Compound; Space group; System; Method; Remark; Result; expt.
ZnP2; P41212; (001) surface, 9.2 Å film; PW91; -; conduction band minimum below the vacuum level 3.6 eV; -
Al4Ga2PAs5; P3m1, trigonal; -; PET-OMat-S (machine-learned potential); -; elastic tensor component C44 36.12 GPa; -
Ga2In2P3As; R3m, rhombohedral; neutral In antisite on the Ga site (next to 1 As and 3 P), vs. pure elements, 32 atoms/cell; DFT (LDA); doubtful: it includes the strain energy of another functional's geometry; defect formation energy 0.1 eV; -
zinc-blende GaN; F-43m; (110) surface, 6.4 Å film; DFT-PBE; -; "mean distance to the closest neighbouring atom 1.906 Å; slab thickness d between the centres of the outermost atoms 4.894 Å; minimum interatomic distance 1.864 Å"; -
Ti2CN; P4/mmm; (110) surface, 6.4 Å film; optB88-vdW; -; computed bandgap 0.0 eV; -
ZrSe3; -; Cl dopant on a Se site (4-fold site) in a sheet, sublattice concentration 1/24; r2SCAN+rVV10; doubtful; work function Φ 5.3 eV; -
Ta2NbCN2; Amm2; (010) surface, 13.8 Å film; DFT (LDA); -; work function Φ 4.5 eV; -
Ru; -; (0001) film, about 11 Å thick, with Pt for the outermost Ru; optB88-vdW; -; work function Φ 5.8 eV; -
MoSe2; -; nanosheet; DFT-PBEsol; -; "cell length a 3.269 Å; thickness t measured between outermost atomic centres 3.331 Å"; -
Ge3SSeTe; Cm, monoclinic; -; DFT-PBE; -; minimum interatomic distance 2.492 Å; -
Janus SnSSe; P3m1, trigonal; nanosheet, 5 monolayers; r2SCAN+D3(BJ); doubtful; ionization potential 5.5 eV; -
InAlO3; P63/mmc; (10-10) surface, 8.5 Å film; PBE+D3(BJ); doubtful: it includes the strain energy of another functional's geometry; γ_surf 1.2 J/m2; -
wurtzite AlAs; P6_3mc, hexagonal; -; SevenNet-0+D3(BJ) (machine-learned potential); -; cell volume per atom 23 Å3/atom; AlAs (F-43m): volume 22.67 Å³/atom (diffraction)
zinc-blende ZnS; F-43m; Cu substituting for Zn, 1 in 16; MACE-MPA-0+D3(BJ) (machine-learned potential); -; ΔE_sub 1.5 eV; -
β-AlH3; -; -; PET-OMat-S (machine-learned potential); -; "Voigt–Reuss–Hill shear modulus 31.84 GPa; E_VRH 72.15 GPa; elastic tensor component C11 68.01 GPa; elastic tensor component C12 15.16 GPa; elastic tensor component C44 36.06 GPa"; -
SnSi3; R3; Ga substituting for Sn (site 3 of 3), 1 in 6; PET-MAD-S 1.6 (machine-learned potential); -; ΔE_sub -0.1 eV; -
Fe2PtCo; Pmmm; -; rSCAN; -; "density of states within about 0.2 eV of the Fermi energy 0.865 states/eV per atom; mean Fermi speed 3.379 10⁵ m/s; spin polarisation near the Fermi level -68.16 %; maximum spin magnetic moment on a single atom 3.006 Bohr magnetons"; -
GeSb2SeTe3; R3m, rhombohedral; -; rVV10; -; "cell length a 4.288 Å; length of lattice vector c 41.12 Å; theoretical density 5.918 g/cc; mean distance to the closest neighbouring atom 2.979 Å; mean interlayer spacing ⟨d⟩ 13.71 Å"; -
Cd3Sc; P6_3/mmc, hexagonal; -; DFT-PBE; -; enthalpy of formation -0.2 eV per atom; -
4H-Ag; -; (0001) surface plane, 16.9 Å thick; DFT-PBEsol; -; work function Φ 4.5 eV; Ag (Fm-3m): work function 4.7 eV (mean of literature values)
MoWCSi; P31m; -; DFT-PBE; doubtful: it includes the strain energy of another functional's geometry; enthalpy of formation -0.1 eV per atom; -
GaAl5N6; -; (10-10) thin film, ~9 Å thick ({11-20} of the parent hexagonal lattice), outermost Al replaced by B; optB88-vdW; -; computed smallest direct gap 3.354 eV; -
SiO2; -; (110) thin film, roughly 12 angstroms thick; DFT-PBEsol; -; "cell length a 2.683 Å; lattice constant b 5.931 Å; mean distance to the closest neighbouring atom 1.733 Å; thickness t measured between outermost atomic centres 11.35 Å"; -
B11SiAs2; P1, triclinic; well-separated dopants; DFT-PBEsol; doubtful: the reference from which the result counts may be unsound; pair interaction energy (negative = attractive) 1.178 eV; -